Within DFT-PBEsol, the (11-20) face of PdNi7 (No. 166) (slab thickness = 6.3 Å) is found to have an electronic density of states near the Fermi level (within about 0.2 eV) of 1.744 states/eV per atom, a spin polarization near the Fermi level of -77.01 % and a maximum site-projected spin moment of 0.846 Bohr magnetons. A neutral Te-on-Se antisite defect (site 2 of 3) in TaWSe3Te (No. 44) (24-atom supercell, elemental reference states) was studied in r2SCAN+rVV10, where its ΔEf equals 0.77 eV. Within DFT-PBEsol, the (110) face of AgCu9 (No. 47) (slab thickness = 8.3 Å) is found to have a vacuum work function of 4.84 eV. The (11-20) surface of ScZrN2 (R-3m) (4.8 Å film) was studied in DFT-PBEsol, where its calculated Eg equals 0.00 eV. Within SCAN+rVV10, a neutral Cl-on-Br antisite defect in Rb2MnCl5Br (No. 107) (36-atom supercell, elemental reference states) (remark: doubtful: it includes the strain energy of another functional's geometry) is found to have a ΔEf of -0.35 eV. Within DFT (LDA), the (0001) surface of Co3Ga2Al2 (R-3m) (19.2 Å film) is found to have a vacuum work function of 5.06 eV. The neutral Au vacancy in CaAuCuGe2 (No. 119) (25-atom supercell) was studied in r2SCAN-L, where its electronic density of states near the Fermi level (within about 0.4 eV) equals 0.380 states/eV per atom. Within DFT-PBEsol, Pb substituting for In (site 1 of 2) in In4Al3N7 (I-4m2) (25% Pb) (remark: doubtful) is found to have a total spin magnetic moment of the cell of 0.119 Bohr magnetons and a maximum site-projected spin moment of 0.039 Bohr magnetons. Within HSEsol, the neutral Ti vacancy in Ti2NbCN2 (No. 139) (30-atom supercell) is found to have an electronic density of states near the Fermi level (within about 0.4 eV) of 0.222 states/eV per atom. Within DFT (r2SCAN), Au substituting for Mo in MoP (P3m1) (1 in 18) is found to have an electronic density of states near the Fermi level (within about 0.4 eV) of 0.360 states/eV per atom. The (010) face of CoNi3Al3 (No. 44) (slab thickness = 8.8 Å) was studied in DFT-PBEsol, where its vacuum work function equals 4.59 eV. Within r2SCAN+SOC, a Cd dopant on a Ga site in Pt5GaP (No. 123) (1/4 substitution) is found to have an electronic density of states near the Fermi level (within about 0.4 eV) of 0.250 states/eV per atom. The (010) face of BaHOBr (No. 62) (slab thickness = 8.6 Å) was studied in SevenNet-l3i5 (machine-learned potential), where its surface energy γ equals 0.22 J/m². Within DFT (r2SCAN), the (100) surface of KIO2F2 (Pca21) (8.3 Å film) is found to have a CBM depth below vacuum of 2.19 eV. FeGa2Al6 (No. 189) was studied in DFT-PBEsol, where its transverse elastic wave velocity in the polycrystal equals 3.337 km s⁻¹ and its Debye temperature (elastic) equals 444.8 K. Ga2SiSe (No. 122) was studied in hybrid DFT (HSE06), where its cell volume per atom equals 23.1 A^3/atom. ZnO2 (No. 205) was studied in AM05, where its calculated maximum bandgap in the neighbourhood of the Fermi energy equals 2.262 eV and its calculated energy gap between occupied and unoccupied states equals 2.262 eV. Measurements on ZnO2 (Pa-3) find a band gap of 4.5 eV (nanostructure, optical measurement). The (110) face of BaHg2 (No. 74) (slab thickness = 10.8 Å) was studied in r2SCAN+D3(BJ)+SOC, where its vacuum work function equals 2.83 eV. Within DFT-PBEsol, the neutral Sb vacancy (site 1 of 3) in Ba2Pd3AgSb4 (No. 115) (30-atom supercell, elemental reference states) is found to have a ΔEf of 1.63 eV. A Ba dopant on a K site in Cs2KRhF6 (No. 225) (1/4 substitution) was studied in DFT-PBEsol, where its total spin magnetic moment of the cell equals 1 Bohr magnetons and its maximum site-projected spin moment equals 0.238 Bohr magnetons. Within PET-MAD-S 1.6+D3(BJ) (machine-learned potential), a sheet of ZnIn2S4 (No. 186) (number of layers: 1) is found to have a cleavage energy of 0.57 J/m². A Sn dopant on a Co site in AgCoF4 (No. 65) (1/4 substitution) was studied in hybrid DFT (HSE06) (remark: not the ground state), where its total spin magnetic moment of the cell equals 11 Bohr magnetons and its maximum site-projected spin moment equals 3.256 Bohr magnetons. A Ge dopant on an As site in BaCu6As2 (No. 123) (1/8 substitution) was studied in hybrid DFT (HSE06), where its ΔE_sub equals 1.10 eV. ordered Mg0.25Hg0.25Zn0.5Se0.5S0.5 (No. 8) was studied in vdW-DF-C09 (remark: doubtful), where its directionally averaged hole effective mass (harmonic mean) equals 0.390 m_e. Within DFT (r2SCAN), the (001) face of Ca3Cu4Ga4 (No. 217) (slab thickness = 11.1 Å) is found to have an electronic density of states near the Fermi level (within about 0.2 eV) of 0.628 states/eV per atom. The (10-10) face of La3Rh2In3 (No. 189) (slab thickness = 6.6 Å) was studied in vdW-DF-cx, where its vacuum work function equals 2.68 eV. A Mo dopant on a Sr site in tetragonal SrCuO2 (1/8 substitution) was studied in PBEsol+SOC, where its electronic density of states near the Fermi level (within about 0.4 eV) equals 0.198 states/eV per atom, its maximum site-projected spin moment equals 1.517 Bohr magnetons and its largest absolute orbital contribution to an atom's magnetic moment equals 0.070 Bohr magnetons. A Ti dopant on a Ga site (site 3 of 3) in ordered Ga0.875Al0.125As (No. 146) (1/14 substitution) was studied in hybrid DFT (HSE06), where its calculated energy gap between occupied and unoccupied states equals 0.568 eV, its total spin magnetic moment of the cell equals 1 Bohr magnetons and its maximum site-projected spin moment equals 0.890 Bohr magnetons. Within r2SCAN+rVV10, a Pb dopant on a Ga site (site 1 of 2) in CdGa2Se2Te2 (No. 1) (10% Pb substitution) is found to have a total spin magnetic moment of the cell of 1 Bohr magnetons and a maximum site-projected spin moment of 0.144 Bohr magnetons. Within DFT (LDA), a Se dopant on an As site in KLi2As (No. 166) (1/16 substitution) (remark: doubtful: it includes the strain energy of another functional's geometry) is found to have a ΔE_sub of -0.75 eV. ordered Ga0.2Al0.8As0.8Sb0.2 (No. 119) was studied in hybrid DFT (HSE06), where its calculated Eg equals 1.64 eV. The (100) surface of PtSi (I4/mcm) (8.2 Å film) was studied in MS-PBEl, where its calculated Eg equals 0.00 eV. When bulk PtSi (B31, Pnma) is measured, the band gap is 0 eV (a metal, no gap).